DFT results

r²SCAN predicts that AuGa in Pnma has a ρ_calc of 12.48 g/cc, a formation energy ΔEcp relative to the most competing phases of -19 meV/atom, a cohesion energy of 3.35 eV atom⁻¹ and a total DOS at the Fermi energy of 0.24 per eV per atom.
r²SCAN gives a neutral Cu vacancy in Cu3GaSe4 in I-42m (Cu-rich) a formation energy of 1.32 eV.
r²SCAN predicts that orthorhombic Rh6AgIn5 in Cmmm, #65 has a magnetization M of 0.00 μB per atom.
r²SCAN gives a (323) slab of orthorhombic Ti5NbIr6 in Immm, #71 a work function φ of 4.01 eV.
r²SCAN gives Sc5Rh2Ga5 in Immm an enthalpy of formation of -0.80 eV atom⁻¹.
r²SCAN predicts that orthorhombic CoRuO4 in Cmmm, #65 has a bulk modulus K of 273 GPa.
HSE predicts that CaO2 in I4/mmm has a theoretical energy band gap of 5.04 eV.
r²SCAN predicts that a (112) slab of monoclinic CuMgInTe3 in Cm, #8 has an E_surf of 0.37 J/m^2.
r²SCAN predicts that Co5Ir2 in C2/m (remark: 57% if the elements aren't told apart) has an area fraction of the dominant facet family in the Wulff shape of 30 %.
r2SCAN+rVV10 predicts that a (100) slab of cubic calcium polonide in Fm-3m, #225 has an ionization energy of 4.67 eV.
the study of a defect (r2SCAN, along one configuration coordinate) predicts that Mo on the Nb site (Mo_Nb) in monoclinic lithium triniobate in P21/c, #14 has a full width at half maximum of the defect emission at 300 K of 0.67 eV and a HR factor of the defect of 11.1.
an estimate of Ce³⁺'s light (r2SCAN+U ΔSCF and a learned potential's force constants, scaled to measurement) gives tetragonal Cs2BaCl4 in I-42d, #122 a predicted energy of the 5d–4f luminescence of Ce³⁺ of 3.85 eV.
r²SCAN predicts that Co16Ru47Ga in Cm has a shear modulus of elasticity of 154 GPa and a Young's modulus E of 391 GPa.
HSE predicts that monoclinic CuTaO3 in C2/m, #12 has a theoretical min. direct gap of 2.94 eV and a theoretical fundamental gap including spin–orbit effects of 2.88 eV. Measurements on CuTaO3 (R-3c) find a band gap of 2.23 eV (powder, diffuse reflectance).
r²SCAN gives rhombohedral NiSi64 in R-3m, #166 an elongation of the Wulff polyhedron of 1.13, a particle flatness (Wulff model) of 1, an area fraction of the dominant facet family in the Wulff shape of 42 %, an average surface energy of the equilibrium crystal shape of 1.487 J/m^2, an E_form (5 nm NP) of 0.243 eV atom⁻¹ and a particle sphericity from the Wulff construction of 0.96.
r2SCAN+rVV10 predicts that a (102) slab of tetragonal AgCu2AsTe4 in I-42m, #121 has a work function φ of 5.27 eV.
r²SCAN predicts that rhombohedral BaGdO2 in R-3m, #166 has an average volume per atom of 17.4 Å^3/atom.
r2SCAN+rVV10, against HSE06's band edges predicts that an interstitial Co atom (Co_i) in B1 lead monosulfide has a trap depth of the deepest defect level, relative to the nearest band edge of 0.39 eV.
r2SCAN+rVV10 predicts that monoclinic Ta4Pd3Te16 in C2/m, #12 has an enthalpy of formation of -0.38 eV atom⁻¹.
RPBE gives the (110) surface of Ni2NbSn in Fm-3m an adsorption energy of CO calculated with the RPBE functional of -1.55 eV.
GGA-PBEsol gives hexagonal Ho5Tl4 in P63/mcm, #193 an enthalpy of formation of -0.41 eV atom⁻¹.
HSE06 with spin-orbit coupling where it matters, averaged at 300 K, over all directions predicts that CaAl2Si2-type BaMg2As2 in P-3m1, #164 has an average hole effective mass (HSE06) of 0.56 m0.
a learned potential, on slabs that it relaxed and DFT didn't predicts that tetragonal Cu2MgSnTe4 in I-42m, #121 (face: (0 0 1)) has a Wulff-averaged surface energy from slabs optimized by a machine learning interatomic potential without DFT relaxation of 0.49 J/m^2, an area fraction of the dominant facet family in the Wulff shape (MLIP-relaxed slabs, no DFT relaxation) of 27 %, a flatness of the Wulff construction from slabs optimized with a machine-learned interatomic potential and not with DFT of 1.4, a Wulff shape elongation (MLIP-relaxed slabs, no DFT relaxation) of 1, a sphericity Ψ of the Wulff construction from slabs optimized with a machine-learned interatomic potential and not with DFT of 0.94 and an A({001})/A_total in the Wulff construction (slabs relaxed by MLIP only, not DFT) of 27 %.
r²SCAN predicts that cubic NaBa4B3N6 in Im-3m, #229 has an electronic dielectric constant of 4.04, a lowest zone-centre optical mode frequency of 47 cm-1 and a highest zone-centre vibrational frequency including the LO shift of 1687 cm-1.